GGA-PBE predicts that AlB2-type VB2 [P6/mmm] has a density of states within about 0.2 eV of the Fermi energy of 0.417 states/eV per atom and an avg. Fermi velocity v$_F$ of 4.786 10⁵ m/s.
WC predicts that cubic LaB$_6$ (lanthanum hexaboride) [Pm$\bar{3}$m, cubic] (-1.6% (001) biaxial strain) has a density of states within about 0.2 eV of the Fermi energy of 0.125 states/eV per atom.
As measured, unstrained MgB2 (P6/mmm) has a plasma energy of 6.3 eV (in the basal plane, 295 K, ellipsometry and reflectivity). GGA-PBE predicts that AlB2-type MgB2 [P6/mmm] (-2.4% biaxial strain in the (11-20) plane) has a density of states within about 0.2 eV of the Fermi energy of 0.228 states/eV per atom, an avg. Fermi velocity v$_F$ of 8.486 10⁵ m/s, an orientationally averaged unscreened plasma frequency of 7.253 eV, a directionally averaged resistivity–mean free path product of 8.665 10⁻¹⁶ Ω m², a ΔE vs. the undeformed cell of 13.79 meV atom⁻¹ and a mean in-plane stress (negative in compression) of -10.06 GPa.
revPBE predicts that hexagonal close-packed titanium (+1.5% (0001) biaxial strain) has a density of states within about 0.2 eV of the Fermi energy of 1.052 states/eV per atom and an avg. Fermi velocity v$_F$ of 2.790 10⁵ m/s.